Calculated properties

Formula; Space group; System; Method; Remark; Result; experiment
Cr5Se6S2; C2/m; wavelength: 633, thickness: 10; r2SCAN, for the best-conducting or the mean polarisation; above a zero of ε1 at 0.48 eV that is too damped to count; energy of the lowest-lying plasmon mode for the most conducting or the mean polarization 20.45 eV; -
ScSbS3; P21/m; -; r2SCAN+D4; -; E_exf per unit area 14.1 meV/Å²; -
Li4Fe3Ti3Sn2O16; Cm; -; r2SCAN+U; -; net spin moment 0.00 μB per atom; -
B2 CoAl; -; -; DFT (r2SCAN); -; cell volume per atom 11.4 A^3/atom; -
T′-Pr2CuO4; I4/mmm; -; r2SCAN+U; -; "G 67 GPa; Young's modulus E 174 GPa"; -
AgSnSe2; I41/amd; -; r2SCAN+rVV10; -; "G 27 GPa; Young's modulus E 73 GPa"; -
La10C4I15; P-1; -; r2SCAN+rVV10; -; "principal plasma energy ratio ħω_p,mid/ħω_p,max 0.26; solar-weighted absorptance of a planar surface 77 %; daylight transmittance at a film thickness of 10 nm 59 %; Q_LSP (−ε′/ε″) at 633 nm 0.00; reflectivity R(λ = 633 nm) 24 %; difference in reflectivity between polarization directions at a wavelength of 633 nm 15 points"; -
orthorhombic BeSiN2 (120); -; -; r2SCAN+rVV10; -; E_surf 2.76 J/m^2; -
AsSe2; P21; -; r2SCAN+rVV10; -; lattice thermal conductivity along the most conductive direction at 300 K (BTE, r2SCAN) 1.41 W m⁻¹ K⁻¹; -
Re2C; P63/mmc; -; DFT (r2SCAN); -; ΔHf -0.09 eV per atom; -
Mg3Cu4Al2 (110); C2/m; -; DFT (r2SCAN); -; work function φ 4.22 eV; -
TlY3O6; R-3; -; DFT (r2SCAN); -; ΔHf -3.07 eV per atom; -
HgIn4Te3; C2/m; -; r2SCAN+rVV10; -; ΔHf -0.23 eV per atom; -
LaVO4; I41/a; -; DD-RSH-CAM with spin-orbit coupling; -; computed band gap 6.02 eV; LaVO4 (monoclinic monazite, P21/c): band gap = 3.5 eV (powder)
Li4Ta3NbO12; R3; -; hybrid DFT (HSE06); -; cell volume per atom 10.5 A^3/atom; -
Sc2RhIn; Fm-3m; spin-orbit: if heavy; r2SCAN with the coupling to phonons; -; γ (r2SCAN, with SOC correction if any) 9.48 mJ/(mol K²); -
Sb8S3; R-3m; -; r2SCAN+D4; -; ΔHf -0.08 eV per atom; -
MnP-type CrP; Pnma; -; DFT-PBEsol; -; ΔHf -0.66 eV per atom; formation enthalpy = -124 kJ/mol (give or take 0.044, at 298 K, by chemical transport)
Gd2Cl3; C2/m; temperature: 300; DFT-PBEsol; -; "relative contribution of four-phonon processes to the scattering of heat-carrying modes at 300 K, from the Boltzmann transport equation with the PBEsol functional 8.5 %; thermal-conductivity-weighted median phonon mean free path Λ50 at 300 K (Boltzmann transport, PBEsol) 27.4 nm"; -
Ba3Sn2; P4/mbm; (102) surface; r2SCAN+rVV10; -; E_surf 0.62 J/m^2; -
Tm6Ni2Sn; Immm; wavelength: 430, thickness: 10; r2SCAN, for the best-conducting or the mean polarisation; above a zero of ε1 at 0.63 eV that is too damped to count; energy of the lowest-lying plasmon mode for the most conducting or the mean polarization 13.73 eV; -
Zn5OS4; I-4m2; -; DFT (r2SCAN); -; incompressibility 88 GPa; -
Ta2Cr3Si (10-10); P63/mmc; without spin polarization; DFT (r2SCAN); -; work function φ 4.51 eV; -
Y4N3; R-3m; -; r2SCAN+rVV10; -; cell volume per atom 17.2 A^3/atom; -